Calculations on Fe4CoPt2Ni (space group Cm) (-1.5% biaxial strain in the (001) plane) with optB88-vdW yield a density of states N(E) averaged over approximately E$_F$ ± 0.2 eV of 0.876 states/eV per atom, an electron spin polarization in an energy window around E$_F$ of -28.40 % and a maximum spin magnetic moment on a single atom of 2.663 μ_B.

With DFT (r2SCAN), we obtain for AlNiBa$_2$F$_9$ (space group P2$_1$) a net magnetic moment μ of 0.2 Bohr magnetons per atom.

With DFT (PBE), we obtain for MnP-type PdGe (space group Pnma) a V/N of 17 Å³/atom. Measurements on it find a volume of 15.75 Å³/atom (diffraction).

Calculations on chalcopyrite copper gallium diselenide (+0.8% biaxial strain in the (001) plane) with DFT (PBEsol) yield a strain energy of 0.681 meV per atom and a mean in-plane normal stress in the tension-positive convention of 0.651 GPa.

With DFT (r2SCAN), we obtain for AlCrNbC (space group P-6m2) (+1.6% biaxial strain in the (11-20) plane) a length of lattice vector a of 3.020 Å, a c lattice constant of 13.45 Å, a ρ$_{calc}$ of 5.823 g/cc, an average nearest-neighbour interatomic distance of 2.234 Å, a d$_{min}$(Nb–first shell) of 2.183 Å and a maximum first-shell bond length around niobium of 2.199 Å.

With DFT (PBE), we obtain for PtCo (space group Pm-3m) a density of states N(E) averaged over approximately E$_F$ ± 0.2 eV of 1.611 states/eV per atom, an electron spin polarization in an energy window around E$_F$ of -83.11 % and a maximum spin magnetic moment on a single atom of 1.933 μ_B. Measurements on PtCo (P4/mmm) find an ordered moment of 1.7 μB (powder, for Co, neutron diffraction).

Calculations on 6H-zinc sulfide (space group P6$_3$mc) (started as P63mc (form 2)) with DFT (PBEsol) yield a computed E$_{gap}$ of 2.1 eV. Experiment gives it a band gap of 3.84 eV (6H).

Calculations on Nb2S2TeSe (space group R3m) (+1.5% biaxial strain in the (0001) plane, other dimensions held) with DFT-LDA (remark: doubtful: it includes the strain energy of another functional's geometry) yield a strain energy of 8.793 meV per atom.

Calculations on Hf$_2$ZrN$_4$ (space group R3m) with DFT (PBEsol) yield a C$_{13}$ of 149.7 GPa, a C$_{33}$ of 375.4 GPa, a C$_{44}$ of 81.43 GPa, a VRH Poisson's ratio of 0.321, a polycrystalline longitudinal elastic wave velocity v$_l$ of 6.157 km s⁻¹ and a transverse sound velocity v$_t$ of the polycrystalline aggregate of 3.160 km s⁻¹.

Calculations on ordered ZnSe$_{0.5}$Te$_{0.5}$ (space group P2/m) (on the lattice of Mn2SeTe) with vdW-DF-cx yield a computed E$_{gap}$ of 0.0 eV. As measured, unstrained ZnSe0.5Te0.5 (alloy, F-43m) has a band gap of 2.3 eV.

Calculations on SnInAg (space group I4mm) with MACE-MPA-0 (machine-learned potential) yield a C$_{11}$ of 65.91 GPa, a C$_{12}$ of 40.60 GPa, a C$_{13}$ of 37.60 GPa, a C$_{33}$ of 54.19 GPa and a C$_{44}$ of -1.49 GPa.

Calculations on h-boron nitride (at 3 GPa) with HSE06@PBE yield a computed E$_{gap}$ of 4.5 eV. In experiments on BN (hexagonal, P63/mmc) at ambient pressure, the band gap is 5.8 eV (direct).